First-principles data

Crystal  Symmetry  Case  Method  Remark  Result  measured
MnTaO2S2  Pm  at 8 GPa  DFT-PBEsol  -  magnetic moment per atom 0.53 Bohr magnetons per atom  -
trigonal AsPSnZn  P3m1  -  DFT-PBEsol  -  volume per atom 23.6 A^3/atom  -
orthorhombic CSi7  Amm2  -1.2% (100) biaxial strain  DFT (r2SCAN)  -  mean density of states in a window of roughly ±0.2 eV centred on EF 0.066 states/eV per atom; elastic strain energy 4.149 meV atom⁻¹; avg. in-plane stress (+ = tension) -3.107 GPa  -
W2Te3S  -  sheet  DFT-PBEsol  -  formation enthalpy -0.26 eV per atom  -
hexagonal MoS4Ta  P-6m2  -0.75% (0001) biaxial strain  DFT (LDA)  -  mean density of states in a window of roughly ±0.2 eV centred on EF 0.387 states/eV per atom; elastic strain energy 1.848 meV atom⁻¹; avg. in-plane stress (+ = tension) -2.262 GPa  -
orthorhombic lead dihydride  Pnma  -  HSE06@PBE  -  theoretical E_gap 1.38 eV  -
δ-tantalum nitride  -  -  DFT-PBEsol  doubtful  mean density of states in a window of roughly ±0.2 eV centred on EF 0.361 states/eV per atom  -
monoclinic Ge2Ni2Pd4Si  Pm  -  PET-OMat-S (machine-learned potential)  -  formation enthalpy -0.48 eV per atom  -
Ga5P4As  Imm2  -  SevenNet-l3i5 (machine-learned potential)  -  bulk modulus B 70 GPa  -
hexagonal CrGe3Y  P6_3/mmc  opposite spins on successive (0001) layers  DFT-PBEsol  -  magnetic moment per atom 0.00 Bohr magnetons per atom  -
orthorhombic ordered Sc0.75Al0.25N  Pmmm  -  DFT (r2SCAN)  -  theoretical lowest direct bandgap 0.699 eV  -
tetragonal Bi2K3O9Ta  P4/mmm  -  DFT (r2SCAN)  -  volume per atom 14.0 A^3/atom  -
cubic CuGaNiPt  F-43m  -  DFT-PBE  -  mean density of states in a window of roughly ±0.2 eV centred on EF 0.544 states/eV per atom; average vF 5.315 10⁵ m/s  -
monoclinic GeN8Si3Sn2  Pm  ε_[001] = +1.2%, uniaxial  DFT (r2SCAN)  doubtful  hole effective mass (harmonic mean over directions) 2.842 m_0  -
PbTiO2Se  P4/mmm  -  DFT (LDA)  -  volume per atom 15.7 A^3/atom  -
PbGePAs  R3m  -  DFT (LDA)  -  volume per atom 23.6 A^3/atom  -
trigonal Na6OS5  P31m  +2.4% (0001) biaxial strain  DFT-PBEsol  -  electron effective mass m* 0.34 m_0  -
lead chloride  -  sheet  DFT-PBE  -  electron affinity (EA) 4.29 eV  -
monoclinic C2Hf3N2Zr  Pm  -  MACE-MPA-0 (machine-learned potential)  -  volume per atom 12.1 A^3/atom  -
HfSiO4  Cmmm  -3% biaxial strain in the (001) plane, other dimensions held  DFT-PBE  without LO-TO splitting  highest Γ-point phonon frequency 918 cm⁻¹  unstrained HfSiO4 (I41/amd): highest zone-centre phonon = 1018 cm⁻¹ (Raman spectroscopy)
zinc-blende hafnium carbide  -  at 12 gigapascals  DFT (LDA)  -  volume per atom 14.3 A^3/atom  -
ordered MoS0.5Se1.5  -  sheet  HSEsol  doubtful  VBM depth below vacuum 5.77 eV  -
trigonal EuN2Sn  P3m1  -2% (10-10) biaxial strain  DFT-PBE  -  volume per atom 18.1 A^3/atom  -
W6GaAl  Pm-3  -  DFT-PBEsol  -  mass density 16.38 g/cc; mean nearest-neighbour (NN) spacing 2.548 Å; lattice parameter a 4.955 Å; mean bond length between the W site and its 14 nearest neighbours 2.879 Å  -
Ti3TaO8  Immm  -  DFT-PBEsol  -  mass density 5.814 g/cc; mean nearest-neighbour (NN) spacing 1.970 Å; lattice parameter a 5.951 Å; length of lattice vector b 6.563 Å; c 6.618 Å; mean bond length between the Ta site and its 6 nearest neighbours 1.990 Å  -
AuAgGa2  Fm-3m  on the lattice of AuScGa2  LDA+SOC  -  theoretical E_gap 0.00 eV  -
rhombohedral N4NbTi3  R-3m  +4.5% (0001) biaxial strain  DFT-PBEsol  -  volume per atom 10.1 A^3/atom  -
WMo3N4  Imm2  -3.6% uniaxial strain along [001]  DFT (LDA)  -  maximum distance from Mo to its first-shell neighbors 2.185 Å; mean transverse normal strain 0.886 %  -
orthorhombic Co2MnNi4Ru  Pmm2  -  PET-OMat-S (machine-learned potential)  -  formation enthalpy 0.05 eV per atom  -
trigonal NbReS2Se2  P3m1  -  PBE+D3(BJ)  -  mean density of states in a window of roughly ±0.2 eV centred on EF 0.789 states/eV per atom  -
orthorhombic AlAsBiGa  I2_12_12_1  using the GaAlAsSb cell parameters  DFT (r2SCAN)  -  mean nearest-neighbour (NN) spacing 2.505 Å; mean bond length between the Bi site and its 4 nearest neighbours 2.686 Å  -
trigonal AsCuFZn  P3m1  at 6 gigapascals  DFT (r2SCAN)  -  volume per atom 15.8 A^3/atom  -